niobium monoxide in Pm3̄m, cubic, -0.5% strain applied along the [111] axis by DFT (r2SCAN) → density of states within about 0.2 eV of the Fermi level 0.333 states/eV per atom, energy relative to the unstrained cell 0.309 meV/atom, uniaxial stress, positive in tension -1.580 GPa
TaNbAu₂ in P4/mmm, tetragonal by MS0 (remark: doubtful) → density of states within about 0.2 eV of the Fermi level 0.628 states/eV per atom, mean Fermi velocity 5.054 10⁵ m/s
molybdenum mononitride in P6₃/mmc, hexagonal, (112̄0) in-plane biaxial strain of -1.2% by hybrid DFT (HSE06) → density of states within about 0.2 eV of the Fermi level 0.281 states/eV per atom, energy relative to the unstrained cell 7.891 meV/atom, mean in-plane stress, positive in tension -10.62 GPa
VRuNiAu in Pmmm by DFT (PBEsol) → density of states within about 0.2 eV of the Fermi level 0.834 states/eV per atom, mean Fermi velocity 2.392 10⁵ m/s, spin polarisation near the Fermi level 34.09 %, shear modulus (Hill average) 116.6 GPa, Young's modulus (Hill average) 302.1 GPa, largest spin moment on one atom 0.361 μB
Ta₂Co in I4/mcm, tetragonal by MS-B86bl → density of states within about 0.2 eV of the Fermi level 0.841 states/eV per atom
V₂RhSi₂ in P4/mbm, tetragonal by WC → density of states within about 0.2 eV of the Fermi level 0.816 states/eV per atom
LaRh2B2O in I4/mmm by vdW-DF3-opt1 → density of states within about 0.2 eV of the Fermi level 0.354 states/eV per atom
W3Rh2Pt in P4/mmm by hybrid DFT (HSE06) → density of states within about 0.2 eV of the Fermi level 0.347 states/eV per atom, shear modulus (Hill average) 184.1 GPa, Young's modulus (Hill average) 465.7 GPa, elastic constant C11 706.2 GPa, elastic constant C12 85.56 GPa, elastic constant C13 206.1 GPa
AgCu8 in I4/mmm, +2.4% biaxial strain in the (001) plane by optB88-vdW (remark: doubtful: the k-mesh, or the interpolation on it, may be too coarse) → density of states within about 0.2 eV of the Fermi level 0.287 states/eV per atom
Ca₂N₂F in C2/c, monoclinic, (001)-plane biaxial strain: +2%, cell clamped out of plane by optB86b-vdW → density of states within about 0.2 eV of the Fermi level 0.297 states/eV per atom
Ta2CoP in Amm2 by DFT (r2SCAN) → density of states within about 0.2 eV of the Fermi level 0.862 states/eV per atom, mean Fermi velocity 2.908 10⁵ m/s, Drude plasma energy (mean over directions) 4.154 eV, resistivity times mean free path, ρλ (mean over directions) 9.510 10⁻¹⁶ Ω m²
NbNiSn in F4̄3m, cubic, at p = 4.5 GPa by DFT (LDA) → density of states within about 0.2 eV of the Fermi level 1.180 states/eV per atom, mean Fermi velocity 2.384 10⁵ m/s
rock-salt hafnium nitride in Fm3̄m, cubic, (111)-plane biaxial strain: +2%, cell clamped out of plane by DFT (r2SCAN) → density of states within about 0.2 eV of the Fermi level 0.306 states/eV per atom, mean Fermi velocity 10.72 10⁵ m/s, Drude plasma energy (mean over directions) 8.992 eV, Drude plasma energy (in the basal plane) 9.014 eV, Drude plasma energy (along c) 8.948 eV, resistivity times mean free path, ρλ (mean over directions) 6.888 10⁻¹⁶ Ω m²; vs experiment: HfN (Fm-3m): plasma energy = 8.09 eV (film, 295 K, Drude-Lorentz fit to published optical spectra), plasma energy = 8.01 eV (film, 295 K, Drude-Lorentz fit to published optical spectra), plasma energy = 7.3 eV (film, 295 K, Drude-Lorentz fit to published optical spectra)
HfZrNiSi₃ in Amm2, orthorhombic, at the lattice parameters of HfTiNiSi₃ by DFT (PBEsol) → density of states within about 0.2 eV of the Fermi level 0.555 states/eV per atom
Cu₄AgIn in Cmmm, orthorhombic by rev-vdW-DF2 → density of states within about 0.2 eV of the Fermi level 0.316 states/eV per atom
PbVO2H in P4/mmm, on the lattice of BaVO2H by DFT (PBEsol) → density of states within about 0.2 eV of the Fermi level 0.442 states/eV per atom, spin polarisation near the Fermi level 54.57 %, largest spin moment on one atom 1.325 μB